Hf$_2$CN [R$\bar{3}$m], neutral Hf-site vacancy (VHf), 28-site supercell, all Δμ = 0 relative to the elemental phases; PBE (remark: doubtful: it includes the strain energy of another functional's geometry); formation energy E$_f$ 4.83 eV
NaCl-type strontium monosulfide(1 1 0) surface, film 4.2 angstroms in thickness; PBEsol; surface energy per unit area 0.75 J m⁻²
titanium aluminum carbide (TiAl$_3$C$_3$) [P6$_3$/mmc], N atom occupying a C lattice site (NC) (3-fold site), on 1 of 18 sublattice sites; PBE; length of lattice vector a 3.309 Å; lattice parameter c 16.33 Å; mean distance between the dopant and its 3 nearest neighbours 1.933 Å; volume change per atom -0.071 %
lithium tantalum niobium oxide (Li$_2$TaNbO$_6$) [R3]; MACE-MPA-0 (machine-learned potential); mixing energy relative to LiTaO$_3$ and LiNbO$_3$ in the R3c structure -5.429 meV atom⁻¹
orthorhombic barium cerium oxide(0 0 1) surface [Pnma], film 9.3 angstroms in thickness; PET-OMat-S (machine-learned potential); surface energy per unit area 0.75 J m⁻²
SrCeO3 [P3m1], (11-20) surface, 3.9 Å film; HSE06; CBM depth below vacuum 1.65 eV
gallium aluminum arsenide (Ga$_3$Al$_4$As$_7$) [Cm], neutral Al-on-Ga antisite defect (AlGa) (site 1 of 3), supercell of 42 atoms; PBE; average outward breathing displacement of the defect's nearest neighbours -0.007 Å; greatest distance moved by any host atom 0.009 Å
indium gold antimonide (In$_2$AuSb$_3$) [Imm2], (0 1 0)-oriented surface, film 20.9 angstroms in thickness; PBE; workfunction 4.68 eV
monoclinic hafnium(IV) oxide(0 1 0) surface [P2$_1$/c], film 7.8 angstroms in thickness; HSE06@PBE; ionization potential (IP) 4.94 eV
anti-CdCl2-type dicesium oxide(11$\bar{2}$0) surface, film 4.1 angstroms in thickness; PBEsol; surface energy per unit area 0.14 J m⁻²
sodium chromium selenide (NaCrSe$_2$) [R$\bar{3}$m], (11$\bar{2}$0)-oriented surface, film 7.6 angstroms in thickness; LDA; workfunction 4.30 eV
wurtzite GaN [P63mc], (10-10) surface, 8.4 Å film; PBEsol; CBM depth below vacuum 4.26 eV; vs lab value: electron affinity = 4.06 eV ((10-10) face, scanning tunnelling spectroscopy in vacuum)